First-principles data

B3BiAsSb (P3m1) by PBEsol -> hole eff. mass (directional harmonic avg.) 0.195 mₑ, GH 84.00 GPa, VRH Young's modulus 198.7 GPa, elastic stiffness constant C11 223.6 GPa, elastic stiffness constant C12 48.97 GPa
In₃GaAl₂Sb₆ (Cm, #8), under biaxial strain of +1.6% in the (100) plane by PET-OMAD-S+D3(BJ) (machine-learned potential) -> E(ε) − E(0) 4.480 meV/atom, mean biaxial stress (tension positive) 1.444 GPa
CoCu (P6̄m2, #187) by PBEsol -> electronic density of states near the Fermi level (within about 0.2 eV) 1.035 states/eV per atom, avg. Fermi velocity vF 3.121 10⁵ m/s, spin polarisation of the electronic states near the Fermi level -67.29 %, largest atomic spin magnetic moment 1.619 Bohr magnetons
3C-SiC (F-43m) by LDA -> E_f -0.27 eV/atom; vs expt.: formation enthalpy -65.27 kJ/mol, or -0.3382 eV/atom (β, 298.15 K)
Al₂NP (P3m1, #156) by PBEsol -> lowest Γ-point phonon frequency excluding acoustic modes (imaginary reported as negative) 144.4 cm-1
HfZrTi₂O₈ (Pmm2, #25), uniaxial strain ∥ [001]: +2.4% by MACE-MPA-0+D3(BJ) (machine-learned potential) -> V/N 13.1 Å³/atom
Rh5B4 (P63/mmc), at 2 GPa by PET-OMat-S (machine-learned potential) -> V/N 10.8 Å³/atom; vs expt.: Rh5B4 (P63/mmc) at ambient pressure: volume 10.72 Å³/atom (diffraction)
ordered Si₀.₅Ge₀.₅ (Cm, #8), under biaxial strain of -0.8% in the (001) plane by PBE -> calculated band-gap energy 0.49 eV; vs expt.: Si0.5Ge0.5 (alloy, amorphous): optical gap 1.43 eV (film, hydrogenated a-Si,Ge:H, about 50 at.% Ge, magnetron sputtered, Tauc plot)
W₃ReS₈ (P6̄m2, #187), external pressure of 0.5 GPa by SCAN -> electronic density of states near the Fermi level (within about 0.4 eV) 0.209 states/eV per atom, spin polarisation of the electronic states near the Fermi level 32.70 %, largest atomic spin magnetic moment 0.537 Bohr magnetons
Mn₂SO₆ (P4₂/mnm, #136) by PBE+U -> V/N 10.0 Å³/atom
Co₅Ag₆Cu (P3m1, #156), ε_biax = -3.6% in the (101̄0) plane, all other strains zero by PBE (remark: doubtful) -> E(ε) − E(0) 37.53 meV/atom
Ti₃B₂Si (P6₃/mmc, #194), under biaxial strain of -0.8% in the (0001) plane by PBE -> (0001) out-of-plane strain 0.715 %
PtInSn (F4̄3m, #216) by PET-MAD-S 1.6 (machine-learned potential) (remark: without LO-TO splitting) -> ω_max(Γ) 130 cm-1
In₂AlAsSb₂ (Imm2, #44), external pressure of 1.5 GPa by PBE+D4 -> V/N 29.8 Å³/atom
Ni₃GeSi₂ (Pmm2, #25), under biaxial strain of +1% in the (001) plane by PBE -> cell parameter a 3.205 Å, lattice parameter b 3.291 Å, lattice parameter c 14.20 Å, volumetric mass density 6.761 g/cm^3, mean NN distance 2.336 Å, minimum first-shell distance around Ni 2.300 Å
Ca₃In (Fm3̄m, #225), under biaxial strain of -1% in the (001) plane by r2SCAN -> electronic density of states near the Fermi level (within about 0.2 eV) 0.671 states/eV per atom, avg. Fermi velocity vF 4.143 10⁵ m/s, E(ε) − E(0) 0.684 meV/atom, mean biaxial stress (tension positive) -0.300 GPa